First-principles data

Within r2SCAN meta-GGA, rhombohedral ordered LiTa0.125Nb0.875O3 (R3) is found to have a calculated density of 4.99 g/cm³, a decomposition energy (negative if stable) of 0 meV atom⁻¹ and a cohesive energy of 6.16 eV/atom.
A (0001)-oriented surface of trigonal LuAl4C3N (P3m1) was studied in r2SCAN meta-GGA (remark: may be polar), where its γ_surf equals 1.66 J/m2.
monoclinic RhSbAs (P21/c) (gap: HSE06, wavelength: 365, period: 100, width: 30, height: 150) was studied in an index that was given by hand (remark: a lower bound, with an index that was given by hand), where its 365 nm extinction ratio as a wire-grid polarizer equals 67.6 dB.
Within r2SCAN meta-GGA, hexagonal HoV6Sn6 (P6/mmm) is found to have a mean atomic volume of 18.4 Å³ per atom.
Within Boltzmann transport at a constant relaxation time (r2SCAN's bands fitted to HSE06's, with spin-orbit coupling), rhombohedral PtI2 (R-3) (temperature: 600, bands: hse06, doping: 21) is found to have a thermopower at 600 K for electron doping of 10²¹ cm⁻³ within the constant scattering time approximation of -83 μV K⁻¹, an electron transport effective mass at 600 K and a carrier density of 10²¹ cm⁻³ of 1.72 m_e, an n-type Fermi surface complexity factor N_v*K* (10²¹ cm⁻³, 600 K) of 0.8, a (S²σ)_max for electron doping (CRTA, τ = 10 fs, T = 600 K) of 13.6 μW/(cm K²), a best-axis power factor S²σ at optimal electron doping at 600 K for a relaxation time of 10 fs of 22.3 μW/(cm K²) and an n-type power factor anisotropy at 600 K (best-axis peak over worst-axis value at the same doping) of 2.4.
tetragonal ZnGa3As4 (I-42m) was studied in r2SCAN meta-GGA, where its mean atomic volume equals 22.6 Å³ per atom.
rutile GeO2 (P42/mnm) was studied in r2SCAN meta-GGA, where its ε_∞ (r2SCAN) equals 4.01. Experiment gives GeO2 (P42/mnm) an electronic permittivity of 4.1 (in the basal plane).
Within r2SCAN+rVV10, a (001)-oriented surface of triclinic CsGe2Br5 (P1) is found to have a γ_surf of 0.16 J/m2.
trigonal LiGeS (P-3m1) was studied in HSE06 hybrid DFT, where its calculated smallest direct band-gap energy E_g,dir equals 0.41 eV.
Within HSE06 hybrid DFT, orthorhombic MgBe2O3 (Cmc21) is found to have a ΔH_f of -2.79 eV/atom.
tetragonal Mo2Tc (I4/mmm) was studied in r2SCAN meta-GGA, where its elastic shear modulus equals 121 GPa and its elastic modulus (E) equals 318 GPa.
Within r2SCAN+rVV10, orthorhombic CsInI2 (Pnma) is found to have a ΔH_f of -1.15 eV/atom.
Within r2SCAN meta-GGA, W3N (R-3c) is found to have a bulk modulus B of 349 GPa.
Na4NiO3 (C2/m) was studied in r2SCAN+U, where its largest local moment equals 1.63 μB, its saturation magnetic polarisation J_s equals 0.00 T and its E(lowest non-FM order) − E(FM) equals -4 meV per magnetic atom.
Within r2SCAN, of the electrons alone, at long wavelengths, orthorhombic Bi2O2(TeO3) (Aem2) is found to have a double refraction of 0.065 and a refractive index (RI) of 2.269. When it is measured, the refractive index is 2.36 (smirnite, at 589 nm, middle principal value).
Within G0W0 from r2SCAN, orthorhombic LiGe (Cmcm) is found to have a G0W0 electron lifetime at 2 eV of 6.3 fs, an electron IMFP at 2 eV (G0W0) of 5.2 nm, an electron IMFP at 5 eV (G0W0) of 2.0 nm, a hot-hole lifetime at 2 eV (G0W0) of 3.3 fs and a hot-hole inelastic mean free path λ_h at 2 eV from one-shot GW of 2.3 nm.
Hf2NbHgB4 (R-3m) (spin-orbit: if heavy) was studied in the bands' velocities (r2SCAN, with PBEsol's spin-orbit correction), where its r2SCAN plasma energy including any spin-orbit correction equals 4.38 eV.
Within r2SCAN meta-GGA, Na5C4S2 (Cmcm) is found to have a mean atomic volume of 17.4 Å³ per atom.
Within r2SCAN+rVV10, orthorhombic Mg2BeTeSe2 (Imm2) is found to have a bulk modulus B of 54 GPa.
Within Boltzmann equation in PET-MAD, on a structure that the potential relaxed and DFT didn't, hexagonal WO3 (P63) (temperature: 300) is found to have an average lattice thermal conductivity at room temperature from the Boltzmann transport equation with a machine-learned potential of 4.56 W/(m K), a highest principal lattice thermal conductivity at room temperature from the Peierls–Boltzmann equation with a machine-learned force field of 7.51 W/(m K), a LTC in the most thermally resistive direction at room temperature from the phonon Boltzmann equation with MLIP force constants of 3.09 W/(m K), a ratio of κ_L along the most conductive direction to that along the least conductive at room temperature (Boltzmann transport, ML interatomic potential) of 2.43, an isotopically pure mean κ_L at room temperature (MLIP, BTE) of 4.71 W/(m K) and an average phonon broadening relative to mode frequency at room temperature from the BTE with a machine-learning force field of 3.21 %.
rhombohedral Ti3Mo4C7 (R-3m) was studied in r2SCAN meta-GGA, where its calculated electronic band gap equals 0.00 eV.
Within r2SCAN meta-GGA, a (20-23)-oriented surface of hexagonal TiMoC2 (P63/mmc) is found to have a γ_surf of 3.01 J/m2.
tetragonal ZnInGa2 (P42/mnm) was studied in r2SCAN meta-GGA, where its magnetic moment per atom equals 0.00 μB/atom.
Within r2SCANh, trigonal La4Ti3O12 (P31c) is found to have a calculated smallest direct band-gap energy E_g,dir of 4.32 eV, a calculated energy gap including spin-orbit interaction of 4.31 eV, a calculated density of 6.21 g/cm³ and a decomposition energy (negative if stable) of 37 meV atom⁻¹. Experimentally, La4Ti3O12 (R-3) has a band gap of 3.9 eV (powder, diffuse reflectance).
cubic MgO (Fm-3m) was studied in r2SCAN meta-GGA, where its fraction of the positive contribution to thermal expansion canceled by modes with negative Grüneisen parameters at room temperature (r2SCAN) equals 0.00 % and its r2SCAN full-QHA average linear CTE at room temperature equals 11.2 ppm/°C. In experiments on MgO (Fm-3m), the linear thermal expansion coefficient is 10.8 10⁻⁶/K (295 K, compiled room-temperature measurements).
hexagonal ordered In0.25Ga0.75N (P63mc) (temperature: 300) was studied in Boltzmann equation in r2SCAN, where its Tr(κ_L)/3 (r2SCAN, T = 300 K) equals 79.1 W/(m K), its lowest directional κ_L at room temperature (r2SCAN, phonon BTE) equals 74.61 W/(m K), its anisotropy factor κ_lat(max)/κ_lat(min) at room temperature from the BTE with the r2SCAN meta-GGA equals 1.18, its mean relative phonon linewidth at room temperature (BTE, r2SCAN) equals 0.26 % and its wave-like tunneling fraction of the lattice thermal conductivity at room temperature from the Boltzmann transport equation with r2SCAN equals 0.28 %. As measured, In0.25Ga0.75N (alloy, P63mc) has a thermal conductivity of 2.8 W/(m K) (film, 608 nm, 295 K, time-domain thermoreflectance).
Within r2SCAN, with independent particles, orthorhombic Hf2RhIr (Cmcm) (gap: HSE06) is found to have a thickness needed to block 193 nm light to OD 3 of 42 nm, a n (film, λ = 193 nm) of 1.87 and an optical constant k of the film at 193 nm of 2.50.
A (331)-oriented surface of cubic Na6O(PO4)Cl (F-43m) was studied in r2SCAN+rVV10, where its γ_surf equals 0.63 J/m2.
A (131)-oriented surface of orthorhombic LaThGe2MoN7 (Cmm2) was studied in r2SCAN meta-GGA (remark: may be polar), where its γ_surf equals 1.34 J/m2.
monoclinic Ba7PbMn6O20 (Cm) (temperature: 300) was studied in Boltzmann equation in PET-OMat, on a structure that the potential relaxed and DFT didn't, where its MLIP-BTE fraction of phonon thermal conductivity arising from intermode tunneling at room temperature equals 36.03 %, its 4ph share of the total scattering rate of heat-carrying phonons at room temperature (phonon BTE with an ML potential) equals 10.7 %, its phonon mean free path at 50% cumulative lattice thermal conductivity at room temperature (BTE, machine-learning potential) equals 5.6 nm, its lattice thermal conductivity along the a axis at room temperature from the Boltzmann transport equation with a machine learning interatomic potential equals 0.76 W/(m K), its b-axis lattice thermal conductivity at room temperature (machine-learned interatomic potential, phonon BTE) equals 1.47 W/(m K) and its κ_L along c at room temperature (MLIP-BTE) equals 1.24 W/(m K).
Within r2SCAN meta-GGA, the (001) surface of MgCoIn (P42/mmc) is found to have a γ_surf of 1.37 J/m2.
Within strained cells' levels (r2SCAN, without spin-orbit coupling), hexagonal Si2Te3 (P6122) is found to have an electron deformation potential of 2.3 eV.